According to G0W0 with spin-orbit coupling, BiCdO2I (I4mm) has a computed VBM–CBM gap of 2.62 eV. Measurements on BiCdO2I (alloy, I4/mmm) find a band gap of 2.52 eV (nanostructure, optical absorption edge). According to PBE, ScVCrB6 (Pmma) has a magnetic moment per atom of 0.00 μB/atom. At the r2SCAN level, SrPbLu2O6 (R3) shows a V/N of 14.4 Å³ per atom. According to r2SCAN, Mn5Ni6Cu4Sb5 (I-4) has a magnetic moment per atom of 1.09 μB/atom. According to HSEsol, KAuS (Cmcm) has a ΔE_f of -0.80 eV per atom. At the r2SCAN+rVV10 level, KPbIO6 (P312) shows a V/N of 16.4 Å³ per atom. At the r2SCAN+U level, MgFeF6 (P21/c) (remark: the magnetic order is undecided) shows a magnetic moment per atom of 0.00 μB/atom. According to r2SCAN+rVV10, Ba2(OH)4·3H2O (Pm) has a V/N of 9.9 Å³ per atom. At the r2SCAN+rVV10 level, Sr2AsBr (R-3m) shows a ΔE_f of -1.85 eV per atom. According to an optimally tuned hybrid with spin-orbit coupling, RbNaO (P4/nmm) has a computed VBM–CBM gap of 4.68 eV. According to HSE06, CuGaSiSe4 (I-4) has a bulk modulus calculated with the HSE06 hybrid functional of 41 GPa, a modulus of rigidity from HSE06 of 26 GPa and an E (HSE06) of 64 GPa. According to r2SCAN, LuHf2TaO8 (Fmm2) has a computed VBM–CBM gap of 4.64 eV. According to r2SCAN, LiBaVO4 (C2/m) has a V/N of 14.2 Å³ per atom. At the r2SCAN level, Ca5SiAs2 (Ama2) shows a ΔE_f of -1.05 eV per atom. At the HSE06 level, Y2Mg6S9 (C2/m) shows a computed minimum direct band gap of 2.98 eV and a crystallographic density D_x of 3.00 g/cm^3. According to r2SCAN, TaFeGe (Amm2) has a largest atomic magnetic moment of 2.32 μ_B, a saturation magnetization of 0.00 T, a magnitude of the spin polarization at the Fermi level of 0.0 % and a ferromagnetic stabilization energy relative to the lowest competing magnetic order of -83 meV per magnetic atom.